DFT results

SrCd5Se6 (space group #12)
functional: DFT-r2SCAN
remark: doubtful
static ε_r: 44

SnPt3S6Se2 (space group #156)
functional: r2SCAN+D3(BJ)
lattice constant a: 3.617 angstrom
c-axis lattice parameter: 21.57 angstrom
density: 7.161 g/cm³
average nearest-neighbour interatomic distance: 2.458 angstrom

Ni5Al3 (space group Cmmm), +2% biaxial strain in the (100) plane, other dimensions held
functional: DFT-HSE06
density of states N(E) averaged over approximately E_F ± 0.2 eV: 0.341 states/eV per atom
elastic strain energy: 10.62 meV atom⁻¹
mean in-plane stress (negative in compression): 7.175 GPa

ordered Cs1.5Rb0.5Te (space group #115), +1.5% biaxial strain parallel to (001), zero out-of-plane strain
functional: DD-RSH-CAM+SOC
computed band gap: 3.4 eV

Sc3CoPd2 (space group P4/mmm)
functional: DFT-HSE06
average volume per atom: 17 Å^3/atom

WF3 (space group C2/m)
functional: r2SCAN+rVV10
Γ-point frequency of the computational cell's topmost phonon branch: 606.5 cm^-1

VZn7 (space group #225)
functional: PET-OMat-S (machine-learned potential)
longitudinal sound velocity v_l (polycrystalline): 4.104 km/s
aggregate shear-wave velocity V_S: 2.091 km/s
Debye temperature Θ_D from the average sound velocity: 285.2 K

wurtzite gallium nitride, +3% isotropic strain within the (10-10) plane
functional: GAM
remark: without LO-TO splitting
ω_max(Γ): 592 cm^-1
experiment: unstrained GaN (P63mc): highest zone-centre phonon = 692 cm⁻¹ (300 K, inelastic x-ray scattering)

V2PdC (space group #160)
functional: PET-OMat-S (machine-learned potential)
bulk elastic modulus: 190 GPa

Mg2CdZnO4 (space group #160)
functional: DFT-PBEsol
electron effective mass m*: 0.25 m₀

Mg2Si2P3As (space group #5)
functional: r2SCAN+D4
electron effective mass m*: 0.35 m₀

RbSrCO3F (space group P-6m2), +1% biaxial strain in the (10-10) plane
functional: r2SCAN+D3(BJ)-ATM
elastic strain energy: 1.038 meV atom⁻¹
mean in-plane stress (negative in compression): 0.988 GPa

Ta3Nb2CN4 (space group #187)
functional: SCAN
density of states N(E) averaged over approximately E_F ± 0.2 eV: 0.288 states/eV per atom

Hf2CuRh (space group #123)
functional: WC
computed band gap: 0.0 eV

AgGaSnSe4 (space group #82)
functional: WC
average volume per atom: 27 Å^3/atom

Cu2HgSiSe4 (space group #121), -4.5% biaxial strain parallel to (001), zero out-of-plane strain
functional: DFT-r2SCAN
softest optical mode frequency at q = 0 (negative if unstable): 20.24 cm^-1

Cs2KCo3Se6 (space group #12)
functional: DFT-HSE06
computed band gap: 1.6 eV

Ba4Mg2BiAsSb2 (space group Pm)
functional: DFT-HSE06
average volume per atom: 37 Å^3/atom

BaSe2S (space group #113), ε_[100] = -2%, uniaxial
functional: PET-OMat-S (machine-learned potential)
average volume per atom: 29 Å^3/atom

thortveitite (scandium disilicate) (space group #12), ε_[001] = +1%, uniaxial
functional: optB86b-vdW
elastic strain energy: 0.536 meV atom⁻¹
applied uniaxial stress (σ > 0 for tension): 1.660 GPa

ZnZrNi2 (space group P4/mmm)
functional: SevenNet-l3i5 (machine-learned potential)
average volume per atom: 14 Å^3/atom

TlPS2TeSe (space group #1)
functional: DFT-r2SCAN
remark: doubtful
electron effective mass m*: 0.35 m₀

Ba2ZrSnO6 (space group #123)
functional: DFT-PBEsol
static ε_r: 35

LuPdAs (space group #62)
functional: DFT-PBEsol
average volume per atom: 18 Å^3/atom

Sc2MnRu2Sn (space group #12)
functional: r2SCAN+rVV10
remark: doubtful: it includes the strain energy of another functional's geometry
mixing enthalpy with respect to P-3m1 Sc2Ru3Sn and P-3m1 Sc2Mn3Sn: -58.56 meV atom⁻¹

Na2LiNbS4 (space group #111)
functional: DFT-HSE06
average volume per atom: 36 Å^3/atom

YPd2Ge2 (space group #139)
functional: DFT-r2SCAN
softest optical mode frequency at q = 0 (negative if unstable): 76.77 cm^-1

ordered Ge2.5Sn0.5N4 (space group #166)
functional: DFT-r2SCAN
softest optical mode frequency at q = 0 (negative if unstable): 127.2 cm^-1
mean phonon thermal conductivity κ_ph at a temperature of 300 K: 32.58 W m⁻¹ K⁻¹
lattice thermal conductivity perpendicular to the c axis at room temperature: 32.05 W m⁻¹ K⁻¹
average κ_L at room temperature (isotopically pure): 34.30 W m⁻¹ K⁻¹

L12 CoPt3, -3% isotropic strain within the (001) plane
functional: PET-OMat-S (machine-learned potential)
average volume per atom: 14 Å^3/atom
experiment: unstrained CoPt3 (Pm-3m): volume = 14.06 Å³/atom (diffraction)

AgAuBr2Cl2 (space group #2), -4.5% isotropic strain within the (001) plane
functional: r2SCAN+D3(BJ)
average volume per atom: 25 Å^3/atom

HfSeH2 (space group #160)
functional: DFT (LDA)
remark: without LO-TO splitting
ω_max(Γ): 1429 cm^-1

BaSr2MgO (space group #123)
functional: DFT (LDA)
remark: without LO-TO splitting
ω_max(Γ): 218 cm^-1